Computed values

[vdW-DF2] AgScTe2 (P-3m1): formation energy = -0.78 eV per atom
[PBEsol] ordered AlP0.8Sb0.2 (I-4): cell volume per atom = 21.9 Å^3/atom
[HSE06] ordered In0.25Ga0.5Al0.25Sb (P-42m), under biaxial strain of +2% in the (001) plane, other dimensions fixed (remark: without LO-TO splitting): highest optical phonon frequency at Γ = 295 cm⁻¹
[DD-r²SCANH] Zn2Be2MgTe5 (R3m): calculated Eg = 3.11 eV
[r²SCAN] LaInSe2 (R3m), on the lattice of YInSe2: softest optical mode frequency at q = 0 (negative if unstable) = 50.73 cm⁻¹
[PBE0] ZnCd2BeTe4 (R3m): calculated Eg = 2.54 eV
[r²SCAN] Sn3CdTeSSe2 (Amm2): formation energy = -0.40 eV per atom
[HSE06] Ti4TaV3Mn2 (Amm2), +3% uniaxial strain along [100]: calculated Eg = 0.00 eV
[PET-OMat-S+D3(BJ) (machine-learned potential)] SiC (Cmmm), -0.8% isotropic strain within the (001) plane: E(ε) − E(0) = 1.555 meV/atom, average in-plane normal stress (+ tensile, − compressive) = -2.226 GPa
[r²SCAN] Na2SiSO6 (R3) (remark: without LO-TO splitting): highest optical phonon frequency at Γ = 907 cm⁻¹
[MACE-MPA-0 (machine-learned potential)] CoCu7 (Fm-3m), at the lattice parameters of Rh7Co: softest optical mode frequency at q = 0 (negative if unstable) = 81.29 cm⁻¹
[optB88-vdW] AgCuBa2C (P4/mmm) (remark: doubtful: it includes the strain energy of another functional's geometry): formation energy = 0.01 eV per atom
[r²SCAN] Ga4Ni2Y (I4/mmm): intrinsic resistivity at 300 K = 48.4 μΩ·cm
[PBEsol] ordered BaAuAgSn0.5Ge1.5 (C2): calculated Eg = 0.00 eV
[LDA] BiK2Cs (Fm-3m): cell volume per atom = 38.0 Å^3/atom
[SevenNet-l3i5 (machine-learned potential)] PtKCsH2 (R3m) (remark: without LO-TO splitting): highest optical phonon frequency at Γ = 2590 cm⁻¹
[r²SCAN] Rb2SeCl6 (Fm-3m): formation energy = -1.33 eV per atom
[PET-OMAD-S (machine-learned potential)] Zn3Au4Ti (P4/mmm): C44 = 51.08 GPa, Voigt-Reuss-Hill Poisson ratio ν_VRH = 0.403, polycrystalline longitudinal sound velocity = 3.537 km s⁻¹, S-wave velocity of the polycrystalline material = 1.427 km s⁻¹, θD from elastic constants = 192.3 K
[QSGW] AlYN2 (P3m1), uniaxial [1-100] strain of +3%, laterally clamped: calculated Eg = 3.37 eV
[GFN1-xTB (tight binding)] zincblende BP, under uniaxial strain of -2% in the [110] direction: calculated lowest direct bandgap = 2.932 eV; vs measured: BP (F-43m): smallest direct gap 4.25 eV (film, photo- and electroreflectance)
[HSE06] BaMgO2 (P4/nmm): formation energy = -2.69 eV per atom
[PBEsol] Ta2O5 (Pmmn): softest optical mode frequency at q = 0 (negative if unstable) = 23.21 cm⁻¹, lattice thermal conductivity at 300 K, averaged over x, y and z = 11.74 W/mK, direction-averaged lattice contribution to the thermal conductivity at 300 K with every element isotopically pure = 11.74 W/mK; vs measured: Ta2O5 (phase not stated): thermal conductivity 0.12 W/(m K) (cross-plane, 0.5-2.0 um sputtered film on silicon)
[r²SCAN] InV3C2 (P6_3/mmc): phonon contribution to the basal-plane electrical resistivity at 300 K = 22.74 μΩ·cm, c-axis electron-phonon resistivity at 300 K = 84.45 μΩ·cm, λe-ph = 0.345, electronic mean free path at T = 300 K = 4.774 nm
[PBEsol] BiPbAu (P3m1): softest optical mode frequency at q = 0 (negative if unstable) = 72.11 cm⁻¹